| crystal | space group | system | functional | remark | electron-phonon resistivity at 300 K [μΩ cm] | measured |
|---|---|---|---|---|---|---|
| Ni3 W1 | P6$_3$/mmc | - | PBEsol | - | 35 | - |
| TiTa2V3N6 | P3m1 | - | r2SCAN | doubtful | 47 | - |
| Ba1 Ge2 Mg4 Si1 | P4/mmm | - | PBEsol | doubtful | 68 | - |
| rutile-type ruthenium(IV) oxide | - | +3.38% shear, axes [100] and [001] | r2SCAN | - | 33 | unstrained RuO2 (P42/mnm): resistivity = 28 μΩ cm (295 K) |
| Mo1 Rh2 W1 | Cmmm | - | r2SCAN | - | 7 | - |
| Al1 Cu1 Ni2 | P4/mmm | - | PBEsol | - | 9 | - |
| Al1 In1 Pd2 | P4/mmm | - | PBEsol | - | 9 | - |
| C5 Mo2 W2 Zr1 | P3m1 | lattice parameters set to TaW$_2$Mo$_2$C$_5$ values | PBEsol | - | 22 | - |
| V1 W3 | Cmcm | lattice parameters set to Nb$_3$V values | PBEsol | - | 6 | - |
| Hf1 Si6 Ti2 | C222 | - | PBEsol | - | 15 | - |
| Al1 Ba1 Ca2 | P4/mmm | lattice parameters set to BaCa$_2$Mg values | r2SCAN | - | 51 | - |
| Al3 Cu2 Hf1 Ni1 Ti2 | Amm2 | - | PBEsol | - | 58 | - |